First-principles data

MoSTe [R3m, rhombohedral] by PBE+D3(BJ) -> lowest optical phonon frequency at Γ (imaginary shown as negative) 161.2 1/cm
Pb2SnNb3O9 [P-3m1, trigonal], (0001) biaxial strain, ε = +1.6% by optB88-vdW -> calculated band gap 0.00 eV
PZT 50/50 [R3m, rhombohedral] by r2SCAN meta-GGA -> calculated lowest direct bandgap 3.177 eV
scandium [P6/mmm, hexagonal] by MACE-MPA-0 (machine-learned potential) -> average volume per atom 24.2 Å³/atom; vs experiment: Sc (P63/mmc): volume = 25.00 Å³/atom (diffraction)